{"compound": "TaSi3Ge4", "space_group": "Amm2", "method": "revPBE", "calculated electronic band gap [eV]": 0.00}
{"compound": "Co3NiSi8", "space_group": "I4/mmm", "system": "+0.75% uniaxial strain parallel to [110]", "method": "GFN1-xTB (tight binding)", "volume per atom [Å^3/atom]": 13.9}
{"compound": "cubic TiO2", "space_group": "Fm-3m", "method": "GFN1-xTB (tight binding)", "calculated E_g (direct) [eV]": 0.562, "lab value": "TiO2 (anatase, I41/amd): smallest direct gap 3.5 eV"}
{"compound": "51R-SiC", "system": "+0.5% (0001) biaxial strain", "method": "r2SCAN meta-GGA", "CBM effective mass [m_e]": 0.47, "lab value": "unstrained SiC (alpha, wurtzite, P63mc): electron mass 0.6 m_e (300 K)"}
{"compound": "CoCuSn8", "space_group": "C222", "method": "SevenNet-l3i5 (machine-learned potential)", "volume per atom [Å^3/atom]": 23.7}
{"compound": "Au3Cd", "space_group": "Fm-3m", "method": "DFT (PBEsol)", "remark": "doubtful", "avg. Fermi velocity v_F [10⁵ m/s]": 13.96}
{"compound": "gamma-TiCu", "system": "P = 12 GPa", "method": "r2SCAN meta-GGA", "volume per atom [Å^3/atom]": 13.2, "lab value": "TiCu (P4/nmm) at ambient pressure: volume 14.22 Å³/atom (diffraction)"}
{"compound": "LiLa4NiO8", "space_group": "Cmmm", "method": "PBE+U", "cell parameter a [Å]": 5.341, "unit-cell parameter b [Å]": 12.88, "lattice parameter c [Å]": 5.346}
{"compound": "In2AlN3", "space_group": "P3m1", "system": "+2% biaxial strain in the (0001) plane", "method": "HSE06@PBE", "calculated E_g (direct) [eV]": 1.229}
{"compound": "BaSr2Ge3O9", "space_group": "P4/mmm", "method": "rigid-ion Morse (force field)", "remark": "without LO-TO splitting", "highest-frequency Γ mode without LO–TO splitting [cm-1]": 728}
{"compound": "SrSnO3", "space_group": "Pm-3m", "system": "keeping the SrTiO3 lattice", "method": "DFT (PBE)", "frequency of the lowest Γ-point optical mode (negative values denote imaginary frequencies) [cm-1]": 125.8, "orientationally averaged electronic relative permittivity ε_r,∞": 3.953, "long-wavelength refractive index n_∞ averaged over polarisation directions": 1.988, "linear birefringence (e-ray index minus o-ray index)": 0.000}
{"compound": "ordered Hf0.75Ti0.25O2", "space_group": "Amm2", "method": "r2SCAN meta-GGA", "calculated electronic band gap [eV]": 3.18}
{"compound": "ordered Ta5Ge1.5Si1.5", "space_group": "Fmm2", "method": "r2SCAN meta-GGA", "electronic DOS in a window of about ±0.4 eV centered on the Fermi energy [states/eV per atom]": 0.349}
{"compound": "BaPbO3", "space_group": "Imma", "system": "started as C2/m", "method": "DFT-LDA", "calculated E_g (direct) [eV]": 0.249}
{"compound": "AuSbS2", "space_group": "C2/m", "method": "DFT (PBE)", "cell parameter a [Å]": 7.016, "unit-cell parameter b [Å]": 3.862, "lattice parameter c [Å]": 7.347, "density ρ [g/cm3]": 7.224, "nearest-neighbor distance averaged over all atoms [Å]": 2.630, "conventional unit cell angle β [degrees]": 117.8}
{"compound": "RuCo2PdSi8", "space_group": "Pmmm", "method": "MACE-MPA-0 (machine-learned potential)", "volume per atom [Å^3/atom]": 14.2}